Calculated properties

We ran DFT-PBEsol on Cd3HgS3Te [R3m] and found that its E_f is -0.45 eV atom⁻¹. We ran optPBE-vdW on CoIn [Pm-3m, No. 221] (remark: without LO-TO splitting) and found that its top zone-centre optical mode is 187 1/cm. When AuAlS2 [P2/c, No. 13] (+2.25% uniaxial strain along [001]) is calculated with DFT-r2SCAN, the strain energy Es is 3.450 meV atom⁻¹ and the uniaxial stress (tension positive) is 2.567 GPa. When YLaIrZn [F-43m, No. 216] is calculated with DFT-r2SCAN, the mean atomic volume is 22.7 Å^3/atom. We ran EAM (force field) on TiPd4 [I4/m, No. 87] and found that its G_Hill is 35.63 GPa, its polycrystalline Young's modulus (Hill) is 99.09 GPa, its elastic stiffness c11 is 190.6 GPa, its elastic stiffness c12 is 125.4 GPa, its elastic stiffness c13 is 138.6 GPa and its elastic stiffness c33 is 173.1 GPa. When Ba4As2HBr [R-3m] is calculated with DFT-PBEsol, the elastic stiffness c33 is 14.92 GPa, the elastic stiffness c44 is 20.76 GPa, the Poisson's ratio (Hill) is 0.233, the longitudinal wave velocity of the polycrystalline aggregate is 2.754 km/s, the polycrystalline shear wave velocity is 1.625 km/s and the Debye temperature from elastic constants is 166.7 K. Experimentally, BiOCl (P4/nmm) has a density of 7.72 g/cm³ (tetragonal, 298 K) and a = 3.883, c = 7.347 Å (tetragonal). When tetragonal BiOCl is calculated with HSE06+D3, the volumetric mass density is 7.672 g cm⁻³, the average nearest-neighbour interatomic distance is 2.553 Å, the a-axis lattice constant is 3.867 Å, the lattice parameter c is 7.540 Å and the ⟨dNN⟩ (Bi site, 4-fold coordination) is 2.305 Å. When MgTlO6I [P312, No. 149] (at 12 GPa) is calculated with DFT-PBEsol, the mean atomic volume is 11.2 Å^3/atom. When SnGeO4 [I-4m2, No. 119] (-2.4% biaxial strain in the (001) plane, other dimensions held) is calculated with DFT-r2SCAN, the average nearest-neighbour interatomic distance is 1.895 Å, the shortest Ge–X distance (X in the first shell) is 1.859 Å and the d_max from Ge to its first coordination shell is 1.913 Å. When YHBr2 [P63/mmc, No. 194] is calculated with PET-OMAD-S+D3(BJ) (machine-learned potential), the lowest zone-center optical phonon frequency (negative if imaginary) is 22.12 1/cm. When BiPTe2S [P2/m] is calculated with r²SCAN+D3(BJ) (remark: without LO-TO splitting), the top zone-centre optical mode is 276 1/cm. When unstrained IrO2 (P42/mnm) is measured, the volume is 10.68 Å³/atom (diffraction). We ran DFT-r2SCAN on IrO2 [P42/mnm] (-1.5% uniaxial strain along [001]) and found that its mean atomic volume is 10.6 Å^3/atom. We ran DFT-HSE06 on Pd4Zn2CdSn [P4/mmm, No. 123] and found that its E_f is -0.64 eV atom⁻¹. When TaCu3 [P4/mmm, No. 123] is calculated with PET-OMAD-S (machine-learned potential), the mean atomic volume is 13.0 Å^3/atom. When MgHfIrIn [F-43m] is calculated with MACE-MPA-0+D3(BJ) (machine-learned potential), the highest Gamma-point phonon wavenumber of the calculated cell is 313.6 1/cm. When Na2YCuI5Br [P1] is calculated with PET-OMat-S (machine-learned potential), the mean atomic volume is 38.3 Å^3/atom. When Cd4SSe2Te [R3m, No. 160] (+1% biaxial strain in the (10-10) plane) is calculated with DFT-PBEsol, the mean atomic volume is 28.9 Å^3/atom. We ran r²SCAN-L on Cr3N [P-6m2, No. 187] (remark: doubtful) and found that its mean atomic volume is 10.0 Å^3/atom. We ran WC on β-NaN3 and found that its calculated VBM–CBM gap is 3.84 eV. When MgRh2O6 [P-31m, No. 162] is calculated with DFT-r2SCAN (remark: without LO-TO splitting), the top zone-centre optical mode is 596 1/cm. When SiC (phase not stated) at ambient pressure is measured, the static permittivity is 9.72 (single crystal, infrared Lorentz oscillator parameter). When 10H-SiC [P3m1, No. 156] (at 16 GPa) is calculated with DFT-r2SCAN, the total (electronic + ionic) dielectric constant is 9.7. We ran DFT-r2SCAN on TiFe2Cr [P4/mmm, No. 123] (remark: doubtful; without LO-TO splitting) and found that its top zone-centre optical mode is 287 1/cm. Experimentally, GaP (F-43m) has a volume of 20.24 Å³/atom (diffraction). When wurtzite GaP is calculated with DFT-r2SCAN, the mean atomic volume is 20.2 Å^3/atom. When RbP3 [I4/mcm, No. 140] is calculated with DFT-PBEsol, the mean atomic volume is 31.9 Å^3/atom. We ran DFT-r2SCAN on InGa5P5Sb [P3m1] (remark: doubtful: the gap is so narrow that the bands may be crossed or inverted) and found that its calculated VBM–CBM gap is 0.12 eV. When Ti2NbZn [Fm-3m, No. 225] is calculated with rMS-RPBEl, the E_f is -0.05 eV atom⁻¹. We ran PBEsol+D3(BJ) on Ba3Sr3As2PBr3 [Cm] and found that its mean atomic volume is 32.3 Å^3/atom. We ran DFT-PBEsol on zinc-blende ZnS [F-43m] (+2.25% shear strain between [110] and [001]) and found that its strain energy Es is 1.491 meV atom⁻¹ and its shear stress τ is 1.101 GPa. Measurements on V2CGe (P63/mmc) find a resistivity of 36 μΩ cm (300 K). When V2CGe MAX phase is calculated with DFT-r2SCAN, the phonon resistivity ρph perpendicular to c at T = 300 K is 28.48 μΩ cm, the phonon resistivity ρph parallel to c at T = 300 K is 31.33 μΩ cm, the electron-phonon coupling parameter is 0.490 and the electronic mean free path ℓ at 300 K is 4.522 nm. We ran r²SCAN+D4 on Ga3AlN3Sb [Cm] (+1.2% biaxial strain in the (001) plane) and found that its electronic DOS in a window of about ±0.2 eV centered on the Fermi energy is 0.019 states/eV per atom, its strain energy Es is 2.206 meV atom⁻¹ and its average in-plane stress (tensile positive) is 2.030 GPa. We ran HISS on PtPdSi4 [P4/mmm] (at 10 GPa) and found that its calculated VBM–CBM gap is 0.00 eV. Experimentally, unstrained Cu2CdGeS4 (Pmn21) has a band gap of 2.04 eV (powder, external quantum efficiency edge). When Cu2CdGeS4 [I-4] (on the lattice of Cu2ZnGeS4) is calculated with DFT-HSE06, the calculated min. direct gap is 1.970 eV.